First-principles data

compound, symmetry, case, method, remark, volume [Å³ per atom], experimental value
Pd3Si4, R-3m, -, GGA-PBEsol, -, 15.5, -
AuNaO2, Cmcm, +3% strain applied along the [010] axis, AM05, -, 15.7, -
FO2Pd, C2221, biaxially strained by +1.5% in the (010) plane, PET-OMAD-S (machine-learned potential), -, 11.6, -
In5AlAs2P4, P1, -0.5% biaxial strain in the (010) plane, PET-OMAD-S+D3(BJ) (machine-learned potential), -, 24.5, -
CoNi7, R-3m, -, GGA-PBEsol, -, 10.5, -
F6IrZn, R-3, -, r2SCAN meta-GGA, -, 12.4, -
ordered BaHf0.5Zr0.5F6, C222, biaxially strained by +0.5% in the (100) plane, CHGNet 0.3.0 (machine-learned potential), -, 15.7, -
ordered GaInTe2.5Se0.5, P1, -, PET-OMat-S (machine-learned potential), -, 34.4, -
BeCu4S5, R3m, biaxially strained by -1% in the (11-20) plane, r2SCAN meta-GGA, -, 16.5, -
Heusler Co2MnSi, Fm-3m, biaxially strained by +1.2% in the (001) plane, DFT-LDA, -, 10.6, unstrained Co2MnSi (Fm-3m): volume = 11.09 Å³/atom (diffraction)
BeCdGeO4, I-4, -, SevenNet-0+D3(BJ) (machine-learned potential), -, 12.2, -
SrCaN4, C2, -, PET-MAD-S 1.6 (machine-learned potential), -, 14.2, -
RuCo3Ni3, R3m, +1.5% biaxial strain in the (0001) plane, PET-OMat-S (machine-learned potential), -, 11.7, -
Bi4Ta3, I4/mmm, -, MACE-MPA-0 (machine-learned potential), -, 26.7, -
KLaTi2O6, Amm2, started as Amm2, GGA-PBEsol, -, 11.8, -
Pb2S3Sn, P-3m1, -, DFT-LDA, -, 24.0, -
PtRu3, Imm2, -, GGA-PBEsol, -, 13.7, -
HfPt2Se8V, P2/m, ferromagnetic, r2SCAN+D3(BJ), -, 22.2, -
As3Fe4PSe4, P1, "P1 site ordering, fraction of unlike pairs = 40%", GGA-PBEsol, -, 15.0, -
ordered Mg0.5Cd0.5S, Pmn21, -, r2SCAN meta-GGA, -, 24.0, -
ordered PbGe0.25Si1.75, P3m1, at a pressure of 2 GPa, MACE-MPA-0 (machine-learned potential), doubtful: it relaxed to a cell whose proportions differ from the given one's by over 8%, 25.7, -
As2Mg6Mn, P-62m, -, PET-OMat-S (machine-learned potential), -, 19.7, -
Ta2Nb2C5, Cm, -1.2% biaxial strain in the (001) plane, GGA-PBEsol, -, 11.6, -
orthorhombic In2O12W3, -, biaxially strained by -1.5% in the (001) plane, PET-OMAD-S (machine-learned potential), -, 18.7, unstrained In2O12W3 (Pbcn): volume = 18.38 Å³/atom (diffraction)